According to DFT (LDA), a sheet of WMoS4 (Pm) (2 layers) has a calculated smallest direct gap of 1.659 eV. In experiments on bulk Mo0.5W0.5S2 (alloy, 2H, P63/mmc), the smallest direct gap is 1.94 eV (80 K, reflectance spectroscopy).
At the DFT-PBE level, PtTe (R-3m) (under +1% of biaxial strain in the (0001) plane) shows a density of states within about 0.4 eV of the Fermi level of 0.480 states/eV per atom.